r²SCAN run on L12 Pd3Sn in Pm-3m, -3% biaxial strain in the (111) plane finished: mean atomic volume = 15.6 Å³/atom [observed: unstrained Pd3Sn (Pm-3m): volume = 15.71 Å³/atom (diffraction)]
HSE06+D3 run on TaNbI6Br2 in C2, -1.5% uniaxial strain along [010] finished: lattice parameter along the a axis = 13.46 Å, length of lattice vector b = 7.409 Å, c-axis lattice parameter = 9.459 Å, density ρ = 5.556 g/cm³, mean nearest-neighbor separation = 2.669 Å, min. I–1NN distance = 2.681 Å
MACE-MPA-0 (machine-learned potential) run on RbN3 in R-3m (remark: without LO-TO splitting) finished: highest Γ-point phonon frequency = 2204 1/cm [observed: RbN3 (I4/mcm): highest zone-centre phonon = 2008 cm⁻¹ (infrared)]
TM run on Nb2W3Mo4 in P-3m1 finished: calculated VBM–CBM gap = 0.00 eV